Computed values

Compound & Symmetry & Case & Theory & Atomic volume [Å3/atom] & experiment \\
\hline
In$_{4}$SiS$_{3}$ & Cmmm & - & r2SCAN & 22 & - \\
Ti$_{4}$TaC$_{5}$ & I4/m & external pressure of 15 GPa & PBEsol & 10 & - \\
Ti$_{2}$Ru$_{7}$ & Fmmm & - & PBEsol & 14 & - \\
In$_{2}$Ga$_{2}$PSb$_{3}$ & P3m1 & external pressure of 6 GPa & LDA & 26 & - \\
V$_{6}$Ga$_{2}$C & I4/mmm & - & PET-OMat-S (machine-learned potential) & 13 & - \\
W6Fe7 & R-3m & - & EAM (force field) & 14 & - \\
dinickel silicide (Ni$_{2}$Si) & Pnma & - & PET-OMat-S (machine-learned potential) & 11 & volume 10.92 Å³/atom (diffraction) \\
KNaBeGeCl6 & R3 & +2% biaxial strain in the (0001) plane & HSE06 & 30 & - \\
NaLu2NbO6 & R3 & R3 order with 12% unlike pairs & r2SCAN & 14 & - \\
TaNbV$_{2}$O$_{6}$ & R3 & spin polarization neglected & r2SCAN & 11 & - \\
MoAu$_{5}$ & P$\bar{6}$2m & - & MACE-MPA-0 (machine-learned potential) & 18 & - \\
Y$_{3}$MnAl$_{3}$Pb$_{2}$ & P$\bar{6}$2m & - & PBEsol & 22 & - \\
BaCuSi & P6$_{3}$/mmc & - & MACE-MPA-0 (machine-learned potential) & 25 & - \\
CsRbK$_{4}$Cl$_{6}$ & C2/m & - & PET-OMat-S (machine-learned potential) & 35 & - \\
Rb$_{3}$NbO$_{4}$ & I$\bar{4}$2m & (100) biaxial strain, ε = +4.5% & HSE06 & 25 & - \\
Ag2HfS2Se & C2/m & +2% uniaxial strain along [010] & HSE06 & 23 & - \\